First-principles data

According to PBE, Fe2CoNi (Imm2) has a magnetization M of 1.81 Bohr magnetons per atom.
According to PBE0, SnTiS2Se2 (P3m1, no. 156) has a computed largest spacing between adjacent energy levels near the Fermi level of 1.603 eV and a computed HOMO-LUMO energy gap ΔEHL of 1.603 eV.
At the PBE level, Hf2SiGeO8 (Cmmm, no. 65) shows a formation energy from the elements of -2.64 eV atom⁻¹.
In experiments on bulk RbBr (Fm-3m), the optical gap is 6.6 eV (lowest absorption peak). At the HSE06@PBE level, rubidium bromide(110) (Pm-3m, no. 221) (d_slab = 11.2 Å) shows a computed band-gap energy of 4.93 eV.
According to PBEsol, the (11-20) surface of TaWN2 (P-6m2) (8.7 Å film) has a workfunction of 4.52 eV.
According to WC, AlInCu2O4(010) (C2/m, no. 12) (d_slab = 4.6 Å) has an EA of 4.49 eV.
Experimentally, SnCu3 (Pmmn) has a = 4.32, b = 5.49, c = 4.74 Å (diffraction, on the paper's own axes) and a density of 8.9 g/cm³ (orthorhombic Cu3Ti type). At the PBE level, SnCu3 (Pmmn, no. 59) shows an a-axis length of 4.335 Å, a unit-cell edge length b of 5.497 Å, a lattice parameter c of 4.913 Å, a volumetric mass density of 8.775 g/cm^3, an average nearest-neighbor distance ⟨dNN⟩ of 2.642 Å and a min. internuclear distance of 2.608 Å.
At the PBE level, MoGeSi(110) (I4mm, no. 107) (d_slab = 9.3 Å) shows a workfunction of 4.24 eV.